Within r2SCAN meta-GGA, AlInMgSe4 (space group I-4, #82) is found to have an electron effective mass of 0.23 m_e.

Al2PtRh (space group Cmmm, #65) was studied in r²SCAN+SOC, where its formation energy equals -1.05 eV/atom.

aluminum nitride (space group F-43m, #216) (+1% biaxial strain in the (001) plane) was studied in GW (G0W0 from PBE), where its computed smallest direct gap equals 5.499 eV. When AlN (F-43m) is measured, the smallest direct gap is 5.93 eV (film, spectroscopic ellipsometry).

YKS2 (space group R-3m, #166) was studied in HSE06 hybrid DFT, where its computed band gap equals 3.26 eV. Experiment gives YKS2 (R-3m) a band gap of 4.01 eV (doped, band edge in photoluminescence excitation).

Within MACE-MPA-0 (machine-learned potential), Cu4BaSb2 (space group Cmmm, #65) is found to have a volume of 21.9 Å³/atom.

Within r2SCAN meta-GGA, wurtzite gallium(III) phosphide (at 0.5 GPa) is found to have a lowest optical phonon at the zone centre (negative if imaginary) of 81.36 cm⁻¹, a mean electronic relative permittivity of 9.166 and a long-wavelength refractive index (mean over directions) of 3.028. When GaP (F-43m) at ambient pressure is measured, the electronic permittivity is 9.07. When GaP (zincblende, F-43m) at ambient pressure is measured, the refractive index is 3.452 (300 K).

HgNa2Cs2Sb2 (space group R-3m, #166) (on the lattice of Cs2Na2HgAs2) was studied in r2SCAN meta-GGA (remark: without LO-TO splitting), where its highest zone-center phonon equals 222 cm-1.

Within B3LYP, scheelite-type lead(II) molybdate (at 9 GPa) is found to have a computed smallest direct gap of 4.005 eV.